Crystal; Symmetry; Method; Remark; Magnetic moment [μB per atom]; observed
Cu4S5; P6_3/mmc, #194; GGA-PBE; -; 0.0; -
Na2InGa; F-43m, #216; r²SCAN; -; 0.0; -
CoPt3O6; Cmmm, #65; r2SCAN+U; -; 0.0; -
Gd3PbC; Pm-3m; r²SCAN; -; 4.4; -
LiBe6; P-6m2, #187; r²SCAN; -; 0.0; -
Pb2GeSiO6; P-1; r²SCAN; -; 0.0; -
Pr4Be3Si3B6; Amm2, #38; GGA-PBE; 4f moments left out; 0.0; -
Zr9Ti3Al4; P-6m2, #187; r²SCAN; -; 0.0; -
stannite-type Ag2FeSnS4; -; GGA-PBE; -; 0.0; -
PbMnCl6; R-3m, #166; r2SCAN+rVV10; -; 0.0; -
CsK2CoF6; P-1, #2; r2SCAN+U; the magnetic order is undecided; 0.0; -
delafossite CuScO2; R-3m, #166; r2SCAN+rVV10; -; 0.0; -
SbSBr; Pnma, #62; GGA-PBE; -; 0.0; -
perovskite YTiO3; Pnma, #62; r²SCAN; -; 0.2; saturation moment per atom = 0.16 μB (orthorhombic GdFeO3-type perovskite, single crystal, magnetometry)
Ni3O4; Imma, #74; r2SCAN+U+rVV10; -; 0.0; -
CsTi2Te3; P4/mmm, #123; r²SCAN; the magnetic order is undecided; 0.5; -
ZrRu3B2; P6/mmm, #191; r²SCAN; the magnetic order is undecided; 0.0; -
Cs2O; P21/c; r2SCAN+rVV10; -; 0.0; -
CsFe2F7; P4/mbm; r2SCAN+U; -; 0.0; -
NaYBeS3; Cmcm, #63; HSE; -; 0.0; -
CaIrIn; Pnma, #62; r²SCAN; -; 0.0; -
KBe4SbO7; P3m1; r²SCAN; -; 0.0; -
ScBS3; P21; r2SCANh; -; 0.0; -
KCuP; P63/mmc; r²SCAN; -; 0.0; -
Ta2Co2In; P4/mbm; r²SCAN; -; 0.0; -
Bi2Te3; P-3m1, #164; r2SCAN+rVV10; -; 0.0; -
KInTe2; I4/mcm, #140; HSE; -; 0.0; -
WMnSb; F-43m; r²SCAN; -; 0.0; -
MgThN2; P3m1, #156; HSE06+D3; -; 0.0; -
LuNi3Si2; P6/mmm, #191; GGA-PBE; -; 0.0; -
BaPaOF5; C2, #5; r²SCAN; -; 0.0; -
Ta6C3S; R-3m, #166; r2SCAN+rVV10; -; 0.0; -